compound, symmetry, system, functional, remark, IP [eV], experimental value
NiPdK2H6(11-20) slab, P-3m1, 5.6-Å-thick slab, r2SCAN, -, 2.2, -
Hf3Ti2S5Se5, Cm, "sheet, 2 layers", optB88-vdW, -, 5.8, -
AgYSe2(11-20) slab, P-3m1, 16.1-Å-thick slab, HSE06, -, 5.8, -
CdS (cadmium sulfide), R3m, "(11-20) face, 10.3-Å-thick slab", mBEEF, -, 6.5, CdS (phase not stated): ionisation energy 7.26 eV (photothreshold)
BaAl2S4 (barium thioaluminate), -, "(100)-oriented film, approximately 8 Å thick, indexed in the unit cell of the ordered structure", PBEsol, -, 6.3, -
InSbO3, R-3, "2D form, N = 2 layers", PBEsol+D3, -, 5.4, -
BiSF, -, "oxygen replacing sulfur (O_S) in a sheet, x_O = 25%", r2SCAN, doubtful, 7.2, -
Ba2AgAuAs2, P-6m2, "(11-20) surface, 9.1 Å film", HSE06, -, 3.6, -
anatase (titanium dioxide), -, "(101) face, 14.0-Å-thick slab", TASK, -, 7.8, "ionisation energy 8.07 eV ((101) face, photoelectron spectroscopy)"
Hf2N2Se(11-20) slab, P6_3/mmc, 5.4-Å-thick slab, r2SCAN, -, 6.4, -
RhTeBr, -, "oxygen replacing bromine (O_Br) in a sheet, 1 in every 12 substituted", HSE06, doubtful, 6.1, -
KCO2H(010) slab, Cmcm, 10.2-Å-thick slab, HLE17, -, 7.9, -
PbO (lead(II) oxide), P6_3mc, "2D form, N = 4 layers", r2SCAN, doubtful, 4.2, -
PbClBr, Pnma, "(110) surface, 5.9 Å film", r2SCAN, -, 6.9, -
TlRbS(11-20) slab, P3m1, 8.6-Å-thick slab, r²SCAN+D3(BJ)-ATM, -, 3.6, -
anatase-type ZrO2, I41/amd, "(110) surface, 4.2 Å film", LDA, -, 5.6, -